Computed values

Q: What does rigid-ion Morse (force field) give for low cristobalite (silica)?
A: The volume is 13 Å³/atom.
Measurements on it find a volume of 14.11 Å³/atom (10 K, diffraction).

Task: estimate the GGA-PBE result for GaAlIn4P3As3 [Cm].
Answer: volume 26 Å³/atom

Task: estimate the MACE-MPA-0+D3(BJ) (machine-learned potential) result for LiAg3Cl4 [Pm-3m].
Answer: volume 20 Å³/atom

Q: What does GGA-PBEsol give for AlGa2InP3N [Pm]?
A: The volume is 19 Å³/atom.

Task: estimate the SevenNet-l3i5 (machine-learned potential) result for CoFe [Imma].
Answer: volume 12 Å³/atom
Experiment gives CoFe (Pm-3m) a volume of 11.66 Å³/atom (diffraction).

Q: What does PET-MAD-S 1.6+D3(BJ) (machine-learned potential) give for ordered In0.5Ga0.5O [R3m]?
A: The volume is 15 Å³/atom.

Task: estimate the GGA-PBEsol result for AlGaIn2Sc4N8 [Cm].
Answer: volume 11 Å³/atom

Q: What does GGA-PBE give for CdZnGeSiO6 [R3]?
A: The volume is 11 Å³/atom.